{"formula": "Ta2SiC", "sg": "P63/mmc", "xc": "r2SCAN meta-GGA", "formation enthalpy [eV per atom]": -0.56}
{"formula": "Sc3Ru3SiP2", "sg": "P-62m", "xc": "r2SCAN meta-GGA", "net magnetization [μB per atom]": 0.00}
{"formula": "CsTlSe", "sg": "P4/nmm, no. 129", "case": "(111) face", "xc": "the study of adsorption in HSE06+D4 (starting from r2SCAN+rVV10's structures)", "remark": "at this coverage", "energy of adsorption of hydrogen from D4-corrected HSE06 [eV]": 0.83}
{"formula": "Zn2V4O9", "sg": "P-1, no. 2", "xc": "r2SCAN+U", "largest site-resolved magnetic moment [Bohr magnetons]": 1.42, "net magnetization [T]": 0.46, "ferromagnetic stabilization energy relative to the lowest competing magnetic order [meV per magnetic atom]": 5}
{"formula": "SnGe4Te4Se", "sg": "R3m, no. 160", "case": "arsenic replacing tellurium (AsTe)", "xc": "a hydrogen-like model (on r2SCAN's band mass)", "remark": "a hydrogen-like estimate", "deepest defect transition level, from the nearer of the VBM and CBM [eV]": 0.00, "arsenic acceptor ionization energy [eV]": 0.00}
{"formula": "CuGa14AlO24", "sg": "P1, no. 1", "xc": "HSE06 hybrid DFT", "calculated electronic band gap [eV]": 2.61}
{"formula": "Tl2Cd5Se8", "sg": "I-4m2, no. 119", "case": "neutral selenium-site vacancy (VSe), Se-rich growth conditions", "xc": "r2SCAN+rVV10", "defect formation energy [eV]": 1.48}
{"formula": "MoCl3", "sg": "P-31c", "xc": "r2SCAN+U+rVV10", "volume per atom [Å³/atom]": 24.3, "measured": "MoCl3 (C2/c): volume = 22.32 Å³/atom (diffraction)"}
{"formula": "Mg2SnSiP4", "sg": "I-4", "case": "(100) surface", "xc": "r2SCAN+rVV10", "γ_surf [J m⁻²]": 1.16}
{"formula": "Zr4V4Ni3Ru", "sg": "Pm, no. 6", "xc": "r2SCAN meta-GGA", "shear modulus of elasticity [GPa]": 47, "E [GPa]": 129}
{"formula": "Rb2Ti2O5 (rubidium dititanate)", "sg": "C2/m, no. 12", "xc": "r2SCAN meta-GGA", "bulk modulus B_0 [GPa]": 66}
{"formula": "Mg3Nb6O11", "sg": "P-3m1, no. 164", "xc": "r2SCAN meta-GGA", "r2SCAN-calculated ε_inf": 6.80}
{"formula": "Ag(C4H6N2S)(NO3)", "sg": "P-1, no. 2", "xc": "r2SCAN+rVV10", "volume per atom [Å³/atom]": 10.4, "measured": "volume = 11.33 Å³/atom (296 K, diffraction)"}
{"formula": "BaSr7Cr8O32", "sg": "P1", "case": "(-111) surface, no spin", "xc": "r2SCAN meta-GGA", "γ_surf [J m⁻²]": 0.36}
{"formula": "GdCd2Sn", "sg": "P4/mmm, no. 123", "case": "(001) face", "xc": "the study of adsorption in BEEF-vdW (on RPBE's structures)", "Bayesian error estimate σ for the adsorption energy of hydrogen (BEEF-vdW) [eV]": 0.08}
{"formula": "GaZr4Se8", "sg": "R-3m, no. 166", "xc": "r2SCAN meta-GGA", "net magnetization [μB per atom]": 0.00}
{"formula": "lanthanum borogermanate stillwellite", "sg": "P31, no. 144", "case": "(10-10) face", "xc": "r2SCAN meta-GGA", "γ_surf [J m⁻²]": 0.98}
{"formula": "VMnFe4Si2", "sg": "R-3m", "case": "neutral Fe vacancy", "xc": "r2SCAN meta-GGA", "total magnetic moment difference (cell with one vacancy minus perfect cell) [Bohr magnetons]": -2}
{"formula": "Mg2HgZn2Se5", "sg": "C2", "case": "(22-3) surface", "xc": "r2SCAN+rVV10", "γ_surf [J m⁻²]": 0.53}
{"formula": "Sc4SbTe3", "sg": "P63/mmc, no. 194", "xc": "r2SCAN meta-GGA", "volume per atom [Å³/atom]": 25.8}
{"formula": "HfCoGe", "sg": "Pnma, no. 62", "xc": "r2SCAN meta-GGA", "crystal density [g/cm³]": 11.35, "signed distance to the hull of all other phases (positive above) [meV/atom]": -75, "cohesive energy of the solid [eV per atom]": 5.62, "DOS at the Fermi level [per eV per atom]": 0.41}
{"formula": "Sr4Mg3Au", "sg": "P4/mmm, no. 123", "xc": "r2SCAN meta-GGA", "shear modulus of elasticity [GPa]": 12, "E [GPa]": 31}
{"formula": "LiBiGe3Te5", "sg": "Cm, no. 8", "xc": "r2SCAN meta-GGA", "crystal density [g/cm³]": 6.16, "signed distance to the hull of all other phases (positive above) [meV/atom]": 58, "cohesive energy of the solid [eV per atom]": 2.93}
{"formula": "SrLaCuSe3", "sg": "Pnma, no. 62", "xc": "a search for surface states (r2SCAN)", "remark": "may differ on a face or cut of like energy", "calculated in-gap extent of unoccupied surface states below the bulk CBM [eV]": 0.08, "calculated extension of filled surface states into the gap from the valence band edge [eV]": 0.16, "calculated part of the energy gap E_g taken up by surface states [eV]": 0.24}
{"formula": "Zr4CoCu", "sg": "P4/mcc, no. 124", "case": "compare: mixture", "xc": "DFT (PBEsol)", "GGA-PBEsol bandgap E_g [eV]": 0.00}
{"formula": "RbLuSe2", "sg": "R-3m, no. 166", "xc": "r2SCAN+rVV10", "net magnetization [μB per atom]": 0.00}
{"formula": "Cu4Au5", "sg": "I4/mmm, no. 139", "case": "(110) face", "xc": "r2SCAN meta-GGA", "γ_surf [J m⁻²]": 1.10}
{"formula": "AgAuGa2Te2Se2", "sg": "C2, no. 5", "case": "(110) face", "xc": "r2SCAN+rVV10", "γ_surf [J m⁻²]": 0.30}
{"formula": "Sc2AgGe2", "sg": "P4/mbm, no. 127", "case": "(100) face", "xc": "r2SCAN meta-GGA", "WF [eV]": 3.98}
{"formula": "Zr2Ti2N3", "sg": "C2/m, no. 12", "case": "(31-1) face", "xc": "r2SCAN meta-GGA", "ΔE_ads(CO) at the r²SCAN level [eV]": -2.412}
{"formula": "Cu8Al15RhO32", "sg": "C2/m, no. 12", "xc": "r2SCAN+U", "largest site-resolved magnetic moment [Bohr magnetons]": 0.74, "net magnetization [T]": 0.00, "ferromagnetic stabilization energy relative to the lowest competing magnetic order [meV per magnetic atom]": -4}
{"formula": "Ti3Rh2", "sg": "P4/mmm, no. 123", "xc": "r2SCAN meta-GGA", "crystal density [g/cm³]": 7.67, "signed distance to the hull of all other phases (positive above) [meV/atom]": 70, "cohesive energy of the solid [eV per atom]": 5.64, "DOS at the Fermi level [per eV per atom]": 0.92}